Simulation summary

crystal; space group; system; functional; remark; result; lab value
TaSi2; Pnma; -; PET-OMat-S (machine-learned potential); -; formation energy per atom -0.39 eV atom⁻¹; TaSi2 (hexagonal, P6222): formation enthalpy -28.5 kcal/mol (298 K)
Sc2NiRuGa2; Pmma; m/n superlattice, m = 1, n = 1; DFT (PBEsol); -; calculated band gap 0.00 eV; -
Zn2HfSnO6; R3; m/n superlattice, m = 1, n = 1; hybrid DFT (HSE06); doubtful: two programs disagree under PBEsol; c-axis lattice parameter 14.20 angstrom; -
Hf2SiGeO8; P2/c; 2 + 2 superlattice; hybrid DFT (HSE06); -; calculated band gap 6.93 eV; -
cobalt monosilicide; C2/m; -; hybrid DFT (HSE06); -; V/N 11.3 Å³/atom; -
VCrPt2; P4/mmm; m/n superlattice, m = 1, n = 1; optB86b-vdW; -; calculated band gap 0.00 eV; -
VMoWSi3C6; P3m1; m/n superlattice, m = 2, n = 2; DFT (r2SCAN); -; formation energy per atom 0.10 eV atom⁻¹; -
PbAt2; -; sheet, two layers, turned 180°, At over At; DFT (PBEsol); -; electron affinity (EA) 3.97 eV; -
Sc4Ru2LiCu; P4/mmm; m/n superlattice, m = 1, n = 1; hybrid DFT (HSE06); -; calculated band gap 0.00 eV; -
AuAlZn; P4/nmm; m/n superlattice, m = 1, n = 1; rSCAN; -; V/N 18.1 Å³/atom; -
V5Cu; P4/mmm; -; DFT (r2SCAN); -; density of states N(E) averaged over approximately EF ± 0.4 eV 1.234 states/eV per atom; -
SiGeO4; P222_1; m/n superlattice, m = 2, n = 2; hybrid DFT (HSE06); -; V/N 15.8 Å³/atom; -
wurtzite InP; P63mc; -; DFT (PBEsol); -; bulk modulus 67 GPa; InP (F-43m): bulk modulus 71 GPa (from measured elastic constants)
φ-AgIn2; I4/mcm; -; WC; -; calculated band gap 0.00 eV; band gap 0 eV (C16, a metal, no gap)
HfMn2Co2Zn; Imm2; m/n superlattice, m = 1, n = 1; DFT (r2SCAN); "not the ground state; doubtful: it relaxed to a cell whose proportions differ from the given one's by over 8%"; net magnetization 1.40 Bohr magnetons per atom; -
Ru3AsP; P3m1; m/n superlattice, m = 1, n = 1; rev-vdW-DF2; -; density of states N(E) averaged over approximately EF ± 0.4 eV 0.653 states/eV per atom; -
Fe2CoGa4; I4/mmm; -; DFT (r2SCAN); doubtful: the average over energy may be far from the value at the Fermi level itself, and can even change the other way; density of states N(E) averaged over approximately EF ± 0.4 eV 0.543 states/eV per atom; -
TaTi; P-3m1; m/n superlattice, m = 2, n = 2; DFT (PBEsol); -; V/N 17.4 Å³/atom; -
ZrNbMo2Si2; Pmn2_1; -; r2SCAN+D3(BJ)-ATM; -; formation energy per atom -0.66 eV atom⁻¹; -
WPd2Cd; R-3m; -; OFR2; doubtful: it includes the strain energy of another functional's geometry; formation energy per atom -0.03 eV atom⁻¹; -
MgCdScN; P2/c; m/n superlattice, m = 2, n = 2; hybrid DFT (HSE06); -; V/N 18.1 Å³/atom; -
Y2Co3RuGe4; P-4m2; -; AM05; -; net magnetization 0.06 Bohr magnetons per atom; -
ScIr3B2; P6/mmm; -; DFT (r2SCAN); -; V/N 13.0 Å³/atom; -
ZrTiAl6; I4mm; 1 + 1 superlattice; r2SCAN+rVV10; -; density of states N(E) averaged over approximately EF ± 0.4 eV 0.294 states/eV per atom; -
Cr3Si-type Nb3Rh; -; -; hybrid DFT (HSE06); -; formation energy per atom -0.39 eV atom⁻¹; -
TaWAs2; Pmc21; 1 + 1 superlattice; DFT-LDA; -; density of states N(E) averaged over approximately EF ± 0.4 eV 0.420 states/eV per atom; -
HfTiO; P2/m; 1 + 1 superlattice; BEEF-vdW; -; formation energy per atom -1.74 eV atom⁻¹; -
NiZr; P2_1/m; -; PET-OMat-S (machine-learned potential); -; formation energy per atom -0.48 eV atom⁻¹; NiZr (Cmcm): formation enthalpy -101 kJ/mol (298 K, direct synthesis calorimetry)
CrB-type YGe; Cmcm; -; DFT (PBEsol); -; density of states N(E) averaged over approximately EF ± 0.4 eV 0.516 states/eV per atom; -
SrAuSn2; Cmcm; -; PET-OMAD-S (machine-learned potential); -; formation energy per atom -0.59 eV atom⁻¹; -
Ca2Pd4SnGeSi2; P4mm; 1 + 1 superlattice; optB88-vdW; doubtful: it includes the strain energy of another functional's geometry; formation energy per atom -0.62 eV atom⁻¹; -
CsKBa2Sb2; P-3m1; 1 + 1 superlattice; DFT (PBEsol); doubtful: the gap is so narrow that the bands may be inverted; electron effective mass m* 0.31 m₀; -